First-principles data

cubic VMnAl2 (space group F-43m), (110) face, 8.3 Å film; HLE16; magnetic moment per atom 1.90 μ_B/atom
Gd2S3 (space group Pnma), (001) surface, 15.1 Å film; HSE12; magnetic moment per atom 2.80 μ_B/atom
TmSb (space group Fm-3m); HSEsol; magnetic moment per atom 0.75 μ_B/atom
tetragonal Sc3CoIn2 (space group P4/mmm), (110) face, 6.7 Å film; vdW-DF2; magnetic moment per atom 0.05 μ_B/atom
monoclinic MnZnF4 (space group P21/c), (010) face, 4.8 Å film; SOGGA (remark: not the ground state); magnetic moment per atom 0.83 μ_B/atom
tetragonal MnPt5As (space group P4/mmm); DFT (PBEsol); magnetic moment per atom 0.64 μ_B/atom; vs expt.: saturation moment per atom 0.5059 μB (tetragonal MgPt5As-type, powder, 1.8 K, field-dependent magnetisation)
tetragonal FeCoPt2 (space group I4/mmm), (100) face, 7.5 Å film; BEEF-vdW; magnetic moment per atom 1.43 μ_B/atom
monoclinic BaCuCoF6 (space group C2), (100) face, 8.4 Å film; hybrid DFT (HSE06) (remark: doubtful); magnetic moment per atom 0.30 μ_B/atom
NaFeH3 (space group P63/mmc), (11-20) surface, 10.0 Å film; TASK; magnetic moment per atom 0.45 μ_B/atom
Sc3RhCo2 (space group P4/mmm), (110) surface, 8.8 Å film; hybrid DFT (HSE06); magnetic moment per atom 0.22 μ_B/atom
trigonal MnSeTe (space group P3m1), free-standing 2D crystal, 3 layers; r2SCAN+rVV10; magnetic moment per atom 1.02 μ_B/atom
tetragonal RhNi4 (space group I4/mmm), (110) face, 7.2 Å film; DFT (PBEsol); magnetic moment per atom 0.72 μ_B/atom